Computed values

NaCl-type Al0.75Sc0.25N with B substituting 4.17% of the cations, fully relaxed Al34Sc12B2N48 supercell, one special quasi-random structure by DFT (LDA) (remark: not checked against measurements) => lattice constant a 4.141 Å
RP-phase Sr3Ti2O7 co-doped with 2 La and 2 Na at the Sr site per 2 f.u., lowest arrangement found, stress-free, space group Cc, the ideal Ruddlesden-Popper cell's axes a ≤ b by r²SCAN+rVV10 (remark: not checked against measurements) => a 3.831 Å, unit cell parameter b 3.831 Å, c 20.537 Å, formula-unit volume 150.71 Å3, mean interoctahedral B–X–B bond angle 161.4 deg, maximum deviation from 90° of the angles between lattice vectors 0.1 deg
Chevrel-phase Mo6SnS8 by DFT (r2SCAN) => lattice parameter a (hexagonal setting) 9.265 Å, lattice parameter c (hexagonal setting) 11.416 Å
layered hexagonal GaN (constrained planar) with 33.3% of the cations replaced by Sc in complete columns along the c axis, fully relaxed Ga32Sc16N48 supercell by DFT (r2SCAN) => lattice constant a 3.457 Å, lattice parameter c 4.554 Å
B2 LaMg (space group Pm-3m) by DFT (r2SCAN) => a 3.981 Å [experiment: a = 3.97 Å (diffraction)]
Zn-doped zincblende Al0.67Sc0.33N (18.8% cation substitution) with charge-compensating vacancies on 6.25% of the N sites, fully relaxed Al23Sc16Zn9N45 supercell, one special quasi-random structure by DFT (r2SCAN) (remark: not checked against measurements) => lattice constant a 4.606 Å
wurtzite AlN with 16.7% Ca and 8.33% Ta on the cation sublattice, fully relaxed Al36Ca8Ta4N48 supercell, one special quasi-random structure by hybrid DFT (HSE06) (remark: not checked against measurements) => lattice constant a 3.246 Å, lattice parameter c 5.115 Å
zinc blende AlN with Ca on 18.8% of the cation sites and compensating vacancies on 6.25% of the N sites, stress-free, one quasi-random Al39Ca9N45 cell by r²SCAN+rVV10 (remark: not checked against measurements) => lattice constant a 4.531 Å
polar orthorhombic ZrO2 whose cation sites are 6.25% La and 6.25% Al, with 3.12% of the O sites vacant to compensate, fully relaxed Zr28La2Al2O62 supercell, one special quasi-random structure by r²SCAN+rVV10 (remark: not checked against measurements; the polar phase is strongly distorted) => lattice constant a 5.276 Å, b-axis lattice parameter 5.097 Å, lattice parameter c 5.124 Å
Sc-doped wurtzite AlN with Sc on 25% of cation sites, (0001) thin film under +1% biaxial strain, one quasirandom Al36Sc12N48 supercell by DFT (PBEsol) (remark: not checked against measurements) => lattice constant a 3.259 Å, lattice parameter c 4.930 Å
polar orthorhombic (Pca21) Hf0.5Zr0.5O2 with Be on 3.12% of the cation sites and compensating vacancies on 1.56% of the O sites, (001) film at +2% biaxial strain, one quasi-random Zr16Hf15BeO63 cell by DFT (LDA) (remark: not checked against measurements) => lattice constant a 5.294 Å, b-axis lattice parameter 5.095 Å, lattice parameter c 4.967 Å
layered Ruddlesden-Popper perovskite Sr3Ti2O7, (001) film at +2% biaxial strain, space group Cmc21, the ideal Ruddlesden-Popper cell's axes a ≤ b by DFT (PBEsol) (remark: not checked against measurements; functionals give different space groups) => a 3.964 Å, unit cell parameter b 3.964 Å, c 19.939 Å, formula-unit volume 156.66 Å3, mean interoctahedral B–X–B bond angle 173.6 deg
Al-substituted polar orthorhombic Hf0.5Zr0.5O2 with Al on 6.25% of cation sites and 1.56% of the O sites vacant to compensate it, (111) thin film under -1% biaxial strain, one quasirandom Hf15Zr15Al2O63 supercell by r²SCAN+rVV10 (remark: not checked against measurements) => lattice constant a 5.221 Å, b-axis lattice parameter 5.012 Å, lattice parameter c 5.029 Å
wurtzite Al0.75Sc0.25N with Mg on 8.33% of the cation sites and Zr on 8.33% of the cation sites, stress-free, one quasi-random Al28Sc12Zr4Mg4N48 cell by r²SCAN+rVV10 (remark: not checked against measurements) => lattice constant a 3.301 Å, lattice parameter c 4.995 Å
wurtzite GaN with Zn on 25% of the cation sites and Mo on 8.33% of the cation sites, stress-free, one quasi-random Ga32Zn12Mo4N48 cell by r²SCAN+rVV10 (remark: not checked against measurements) => lattice constant a 3.219 Å, lattice parameter c 5.218 Å
Mg-doped wurtzite ZnO with Mg on 33.3% of cation sites, fully relaxed Zn32Mg16O48 supercell, one special quasi-random structure by DFT (LDA) (remark: not checked against measurements) => lattice constant a 3.205 Å, lattice parameter c 5.118 Å